Simulation summary

| crystal | symmetry | case | theory | remark | result | observed |
|---|---|---|---|---|---|---|
| rhombohedral LaY3O6 | R3 | - | SevenNet-0 (machine-learned potential) | - | formation energy -3.51 eV/atom | - |
| rhombohedral Rb3AuC4N4 | R3c | - | DFT-PBEsol | - | low-frequency dielectric constant 6.8 | - |
| orthorhombic Ga3NPAs | Imm2 | on the lattice of Al3NPAs | DFT-HSE06 | - | calculated smallest valence-to-conduction band gap at the same k-point 0.756 eV | - |
| β-Nb2C | P-31m | - | AM05 | - | lowest Γ-point phonon frequency excluding acoustic modes (imaginary reported as negative) 145.0 cm-1 | - |
| β-Ga2O3 | C2/m | at 15 GPa | HSE06+BSE | - | BSE refractive index at 589 nm 1.944 | Ga2O3 (C2/m) at ambient pressure: refractive index 1.93 |
| orthorhombic Ti2SiGe | Cmmm | - | DFT-r2SCAN | - | unit-cell edge length a 3.656 Å; b 4.404 Å; c-axis lattice parameter 7.552 Å; theoretical density 5.365 g cm⁻³; average nearest-neighbor distance 2.604 Å | - |
| trigonal GaAl2P3 | P3m1 | - | PET-MAD-S 1.6+D3(BJ) (machine-learned potential) | - | orientation-averaged phonon thermal conductivity at 300 K 53.75 W/(m·K); lattice thermal conductivity κ⊥ (normal to c) at 300 K 60.93 W/(m·K); κph ∥ c at 300 K 39.40 W/(m·K); mean κ_lat of the monoisotopic crystal at T = 300 K 55.08 W/(m·K) | - |
| cubic LiCa4Ga3N6 | Im-3m | - | SCAN+rVV10 | - | directional harmonic mean hole mass ⟨1/mh*⟩⁻¹ 0.760 m_0 | - |
| cubic TiCu3 | Fm-3m | - | DFT-PBEsol | - | elastic constant C44 102.6 GPa; polycrystalline Poisson's ratio ν (Hill average) 0.372 | - |
| trigonal WPt2SSe5 | P3m1 | - | optB88-vdW | - | calculated VBM–CBM gap 0.00 eV | - |
| cubic Li2AgSn | Fm-3m | on the lattice of Rh2AgSn | DFT-r2SCAN | doubtful: two programs disagree under PBEsol | electron-phonon coupling parameter 0.607 | - |
| TaNO | C2/m | - | WC | - | calculated smallest valence-to-conduction band gap at the same k-point 2.391 eV | smallest direct gap 2.59 eV (powder, optical) |